Computed values

Task: estimate the r2SCAN meta-GGA result for Be<sub>2</sub>CaGeSi (space group I4mm, no. 107) (spin polarization neglected).
Answer: atomic volume 15.5 Å³/atom

Q: What does r2SCAN meta-GGA give for IrKF<sub>7</sub> (space group R3, no. 146)?
A: The atomic volume is 15.4 Å³/atom.

Q: What does r2SCAN+rVV10 give for MoSBr (space group F-43m, no. 216)?
A: The atomic volume is 20.6 Å³/atom.

Task: estimate the r2SCAN meta-GGA result for epsilon-FeO<sub>2</sub>H.
Answer: atomic volume 8.3 Å³/atom
When it is measured, the volume is 8.19 Å³/atom (diffraction).

Task: estimate the r2SCAN meta-GGA result for Cs<sub>2</sub>BF<sub>4</sub>Cl (space group I4/mcm, no. 140).
Answer: atomic volume 22.9 Å³/atom

Task: estimate the r2SCAN meta-GGA result for Cu<sub>3</sub>CoLa<sub>2</sub>Si<sub>4</sub> (space group P4<sub>2</sub>/nnm, no. 134).
Answer: atomic volume 16.9 Å³/atom

Task: estimate the r2SCAN meta-GGA result for VNa<sub>2</sub>SiO<sub>5</sub> (space group P4/nmm, no. 129).
Answer: atomic volume 11.6 Å³/atom

Task: estimate the r2SCAN meta-GGA result for BiPbBa<sub>2</sub>O<sub>6</sub> (space group R-3, no. 148).
Answer: atomic volume 16.2 Å³/atom

Q: What does r2SCAN meta-GGA give for RhUSb (space group F-43m, no. 216)?
A: The atomic volume is 23.6 Å³/atom.

Q: What does r2SCAN meta-GGA give for InCu<sub>4</sub>Zr (space group F-43m, no. 216)?
A: The atomic volume is 14.6 Å³/atom.

Q: What does HSE06 hybrid DFT give for Nb<sub>6</sub>NaO<sub>15</sub>F (space group Amm2, no. 38)?
A: The atomic volume is 12.8 Å³/atom.

Q: What does r2SCAN+U give for K2CoO3 (space group C2/m)?
A: The atomic volume is 17.0 Å³/atom.

Task: estimate the r2SCAN+U result for Sr2CoTeO6 (space group P21/c).
Answer: atomic volume 12.6 Å³/atom

Task: estimate the r2SCAN meta-GGA result for VMn<sub>2</sub>F<sub>6</sub> (space group P4<sub>2</sub>/mnm, no. 136).
Answer: atomic volume 12.9 Å³/atom

Q: What does HSE06 hybrid DFT give for ordered Sr<sub>0.5</sub>Ca<sub>0.5</sub>AgP (space group P6<sub>3</sub>/mmc, no. 194)?
A: The atomic volume is 22.3 Å³/atom.

Task: estimate the r2SCAN meta-GGA result for MoNaSi<sub>2</sub>O<sub>6</sub> (space group P-1, no. 2).
Answer: atomic volume 11.0 Å³/atom

Q: What does r2SCAN+U give for MnLa<sub>2</sub>LiO<sub>6</sub> (space group P2<sub>1</sub>/c, no. 14)?
A: The atomic volume is 11.5 Å³/atom.

Q: What does r2SCAN meta-GGA give for YAlO3 (space group R-3c)?
A: The atomic volume is 10.1 Å³/atom.
Experimentally, YAlO3 (P63/mmc) has a volume of 12.34 Å³/atom (diffraction).

Q: What does r2SCAN meta-GGA give for CsAs<sub>3</sub>F<sub>10</sub> (space group P2<sub>1</sub>, no. 4)?
A: The atomic volume is 19.2 Å³/atom.

Task: estimate the vdW-DF-cx result for SnBiBr<sub>2</sub> (space group P-3m1, no. 164).
Answer: atomic volume 34.5 Å³/atom

Task: estimate the r2SCAN meta-GGA result for NiCsI<sub>3</sub> (space group P6<sub>3</sub>/mmc, no. 194).
Answer: atomic volume 38.7 Å³/atom
When NiCsI3 (P63/mmc) is measured, the volume is 36.41 Å³/atom (100 K, diffraction).

Q: What does r2SCAN meta-GGA give for MgAuIn (space group F-43m)?
A: The atomic volume is 22.4 Å³/atom.

Q: What does r2SCAN meta-GGA give for ZnIr<sub>3</sub>NbTi (space group P4/nmm, no. 129)?
A: The atomic volume is 14.7 Å³/atom.

Task: estimate the DFT (PBE) result for La<sub>5</sub>Sb<sub>3</sub>Br (space group P6<sub>3</sub>/mcm, no. 193).
Answer: atomic volume 30.6 Å³/atom

Q: What does DFT (PBE) give for AgF4 (space group I41md)?
A: The atomic volume is 15.1 Å³/atom.

Q: What does r2SCAN meta-GGA give for Sr2Pd2In (space group C2/c)?
A: The atomic volume is 25.7 Å³/atom.
Experimentally, it has a volume of 25.54 Å³/atom (diffraction).

Q: What does r2SCAN+rVV10 give for Tl<sub>4</sub>Ge<sub>2</sub>Te<sub>5</sub> (space group P-1, no. 2)?
A: The atomic volume is 34.7 Å³/atom.

Q: What does r2SCAN+rVV10 give for Ag<sub>3</sub>Li<sub>3</sub>Sb<sub>2</sub>S<sub>6</sub> (space group P1, no. 1)?
A: The atomic volume is 20.7 Å³/atom.

Q: What does r2SCAN meta-GGA give for Pt2RhSi (space group C2/m)?
A: The atomic volume is 14.3 Å³/atom.

Task: estimate the r2SCAN+rVV10 result for KSi2O4Cl (space group C2/m).
Answer: atomic volume 20.0 Å³/atom

Task: estimate the r2SCAN meta-GGA result for Zr<sub>2</sub>Hf<sub>3</sub>N<sub>6</sub> (space group C2/m, no. 12).
Answer: atomic volume 12.6 Å³/atom

Task: estimate the r2SCAN meta-GGA result for Be<sub>2</sub>PtZr (space group Cmcm, no. 63) (spin polarization neglected).
Answer: atomic volume 13.7 Å³/atom